Calculated properties

Within r2SCAN+D4, InVO4 (Cmcm) is found to have a formation energy per atom of -2.32 eV per atom.
Ba2YGaTe5 (Cmc21) was studied in r2SCAN, where its formation energy per atom equals -1.55 eV per atom.
monoclinic CuMnO2 was studied in r2SCAN+D4, where its spin moment per Mn atom equals 3.26 Bohr magnetons. In the lab, it shows an ordered moment of 3.03 μB (for Mn, roughly, at 4 K, by neutron diffraction, on a powder).
gamma-nickel(II) orthosilicate was studied in r2SCAN0, where its formation energy per atom equals -2.43 eV per atom. As measured, Ni2SiO4 (Fd-3m) has a formation enthalpy of -1390 kJ/mol, or -2.058 eV/atom (powder, 298.15 K).
YAG (yttrium aluminum garnet) was studied in PBE+D3 (remark: without LO-TO splitting), where its ω_max(Γ) equals 847 cm-1. In the lab, Y3Al5O12 (Ia-3d) shows a highest zone-centre phonon of 857 cm⁻¹ (garnet, powder, 300 K, Raman spectroscopy).
antimony sulfide bromide (Pnma) was studied in SCAN, where its formation energy per atom equals -0.45 eV per atom.
Ag2PdO2 (Immm) (r2SCAN-optimized structure) was studied in PBE0, where its calculated direct band gap equals 2.99 eV.
Within PBE+D3, bromellite (beryllia) is found to have an a-axis length of 2.690 Å and a cell length c of 4.370 Å. Experimentally, BeO (P63mc) has a = 2.7, c = 4.384 Å (hexagonal).
hcp terbium metal (P63/mmc) was studied in HSEsol, where its a-axis length equals 3.599 Å and its cell length c equals 5.735 Å. As measured, it has a = 3.6, c = 5.67 Å (hcp (A3)).
BeAl2O4 (Pnma) was studied in revPBE+D3, where its ε∞ equals 3.15.
Within r2SCAN+D4, rock-salt nickel monoxide (remark: without LO-TO splitting) is found to have an ω_max(Γ) of 390 cm-1. In experiments on it, the highest zone-centre phonon is 399 cm⁻¹ (at room temperature, by infrared reflectivity, on a single crystal).
Within vdW-DF2, rock-salt TiN (Fm-3m) is found to have an a-axis length of 4.325 Å. As measured, it has a = 4.239 Å (293 K).
rock-salt sodium fluoride (Fm-3m) was studied in revTPSS, where its calculated energy gap equals 6.44 eV. As measured, it has a band gap of 11.5 eV.
hcp technetium was studied in optB88-vdW, where its average volume per atom equals 14.5 Å3/atom. In the lab, Tc (P63/mmc) shows a volume of 14.30 Å³/atom (diffraction).
orthorhombic dysprosium ferrite was studied in PBE, where its static k value equals 53.0. Experiment gives it a static permittivity of 24.2 (along b, 2 K, LCR meter at 27 kHz).
Within optB86b-vdW, dysprosium monoarsenide (Fm-3m) is found to have an average volume per atom of 24.0 Å3/atom. In experiments on it, the volume is 24.14 Å³/atom (diffraction).
Lu5Ge3 (P63/mcm) was studied in LAK, where its formation energy per atom equals -0.75 eV per atom. When it is measured, the formation enthalpy is -744.8 kJ/mol, or -0.9649 eV/atom (298.15 K).
green phase BaHo2CuO5 was studied in PBEsol (remark: 4f moments left out), where its spin moment per Cu atom equals 0.53 Bohr magnetons.
Within LAK, calcium tin oxide (Pnma) is found to have a calculated energy gap of 3.24 eV. In the lab, CaSnO3 (Pnma) shows a band gap of 4.6 eV (powder, diffuse reflectance).
Within revPBE+D3, orthorhombic SrPbO3 (Pnma) is found to have an a-axis length of 6.064 Å, a lattice parameter b of 8.406 Å and a cell length c of 5.905 Å. In the lab, it shows a = 5.951 Å (powder X-ray diffraction, on the paper's own axes).
Within revPBE, sodium β-alumina (P63/mmc) is found to have a formation energy per atom of -2.77 eV per atom.
Within PBE, NaCl-type thulium(II) telluride (4f electrons not frozen in the core) is found to have a spin moment per Tm atom of 1.16 Bohr magnetons.
caesium bismuth bromide perovskite (geometry optimized at the r²SCAN+rVV10 level) was studied in HSE06, where its calculated energy gap equals 3.13 eV. In experiments on it, the optical gap is 2.46 eV (layered vacancy-ordered perovskite, powder, UV-vis reflectance).
Within PBE+D3, Ru2MnGe (Fm-3m) is found to have a formation energy per atom of -0.29 eV per atom.